Calculated properties

[GGA-PBEsol] V2CoC (space group No. 160): near-Fermi-level density of states (DOS, window half-width ≈ 0.2 eV) = 0.836 states/eV per atom, mean Fermi speed = 2.178 10⁵ m/s, spin polarization near EF = -10.43 %, largest local spin magnetic moment μ_spin = 0.510 Bohr magnetons
[r2SCAN meta-GGA] HgSb2Te2Cl2 (space group No. 12): mean bond length between the Te site and its 3 nearest neighbours = 2.936 Å
[r2SCAN meta-GGA] InAl2NAs2 (space group No. 44) (remark: without LO-TO splitting): ω_max(Γ) = 721 cm⁻¹
[GGA-PBEsol] HfPtCuIn (space group No. 216): intrinsic resistivity at 300 K = 51.9 micro-ohm cm
[PET-OMAD-S (machine-learned potential)] Y2CuAgSn (space group No. 38), pressurized to 4 GPa: wavenumber of the lowest-lying optical phonon at the Brillouin zone centre (negative if imaginary) = 91.08 cm⁻¹
[LDA+U] Mo2CrS2Se4 (space group No. 156), biaxial ε∥ = -1%, (0001) plane (remark: not the ground state; doubtful): volume = 18.4 Å³ per atom
[HSE06 hybrid DFT] Cs2PbCl2At2 (space group I4/mmm), at 1.5 GPa: volume = 42.4 Å³ per atom
[r2SCAN meta-GGA] Y3AlO (space group Pm-3m): cell length a = 4.719 Å, density = 4.892 g/cm3, mean nearest-neighbour distance = 2.555 Å
[r2SCAN meta-GGA] MnRh2Al3 (space group No. 123): near-Fermi-level density of states (DOS, window half-width ≈ 0.2 eV) = 0.265 states/eV per atom, spin polarization near EF = 6.33 %, largest local spin magnetic moment μ_spin = 2.992 Bohr magnetons
[HSE06 hybrid DFT] Au2ZnSiS2Se2 (space group No. 5): heat of formation = -0.37 eV/atom
[PET-OMAD-S (machine-learned potential)] TlInS (space group No. 63), (001) in-plane biaxial strain of -2.4%, no out-of-plane cell relaxation (remark: without LO-TO splitting): ω_max(Γ) = 222 cm⁻¹
[HSE06 hybrid DFT] LiSr2NS (space group No. 123) (remark: doubtful: it includes the strain energy of another functional's geometry): heat of formation = -1.16 eV/atom
[r2SCAN meta-GGA] ordered Sr0.5Ca0.5PbTe0.5Se0.5S (space group No. 6): heat of formation = -1.43 eV/atom
[B3PW91] Al3PAsSb (space group No. 156): calculated smallest direct gap = 1.791 eV
[rVV10] CO2 (space group No. 136), pressurized to 2 GPa (remark: without LO-TO splitting): ω_max(Γ) = 2279 cm⁻¹ [observed: CO2 (alpha-CO2 (cubic), Pa-3): highest zone-centre phonon 2344 cm⁻¹ (film, 65 K, infrared transmission spectroscopy)]
[GGA-PBEsol] MgNb2Rh3 (space group P4/mmm): calculated electronic band gap = 0.00 eV
[RPA@r2SCAN] TiAg2 (space group No. 191): heat of formation = 0.12 eV/atom
[OFR2] Mo4Pt3Rh (space group No. 35): near-Fermi-level density of states (DOS, window half-width ≈ 0.2 eV) = 0.571 states/eV per atom
[GGA-PBEsol] LaAg3Si (space group No. 107): near-Fermi-level density of states (DOS, window half-width ≈ 0.2 eV) = 0.627 states/eV per atom, Voigt–Reuss–Hill shear modulus = 20.92 GPa, Hill-averaged Young's modulus = 58.36 GPa, direction-averaged Drude plasma frequency = 4.383 eV, in-plane Drude plasma frequency = 3.998 eV, Drude plasma energy ħω_p along the c axis = 5.065 eV
[HSE06 hybrid DFT] LaAgOSe (space group P4/nmm): calculated electronic band gap = 2.18 eV
[GGA-PBEsol] Lu2Pt2Al (space group No. 71) (remark: without LO-TO splitting): ω_max(Γ) = 351 cm⁻¹
[vdW-DF3-opt2] ordered Zn0.75Hg0.25Se (space group No. 38): volume = 25.7 Å³ per atom
[MS2] CaAgGaAl2 (space group No. 107): volume = 20.0 Å³ per atom
[TASK] Zr2VCrGe2 (space group No. 71): magnetization M = 0.89 μB/atom
[Stillinger-Weber (force field)] ordered HgS0.25Se0.5Te0.25 (space group No. 121): Voigt–Reuss–Hill shear modulus = 18.57 GPa, Hill-averaged Young's modulus = 49.85 GPa, elastic tensor component C11 = 71.20 GPa, elastic tensor component C12 = 43.26 GPa, elastic tensor component C13 = 43.42 GPa, elastic tensor component C33 = 70.96 GPa
[HSEsol+SOC] LaTaNi2Ge2 (space group No. 164): volume = 17.2 Å³ per atom
[HSE06 hybrid DFT] In4N2PSb (space group No. 156), biaxial ε∥ = -2%, (0001) plane: direction-averaged in-plane stress σip (positive for tension) = -2.586 GPa
[r2SCAN meta-GGA] Pt7Ni2 (space group No. 162): cell length a = 4.766 Å, lattice parameter c = 6.660 Å, density = 18.80 g/cm3, mean nearest-neighbour distance = 2.663 Å, shortest bond length from Ni to its first coordination sphere = 2.660 Å, maximum first-shell bond length around nickel = 2.751 Å
[GGA-PBEsol] Y2GeO5 (space group Cmc21): wavenumber of the lowest-lying optical phonon at the Brillouin zone centre (negative if imaginary) = 86.75 cm⁻¹, average ε∞ = 4.107, static refractive index n(0) averaged over directions = 2.027 [observed: Y2GeO5 (phase not stated): refractive index 1.848]
[HSE06 hybrid DFT] ordered NaBeAs0.75P0.25 (space group No. 44): volume = 18.3 Å³ per atom
[optB88-vdW] PbSc2RuO6 (space group No. 146): near-Fermi-level density of states (DOS, window half-width ≈ 0.2 eV) = 0.493 states/eV per atom, spin polarization near EF = -99.00 %, largest local spin magnetic moment μ_spin = 1.387 Bohr magnetons
[DD-r2SCANH+SOC] Cs2SnBrI3 (space group Immm): calculated smallest direct gap = 1.519 eV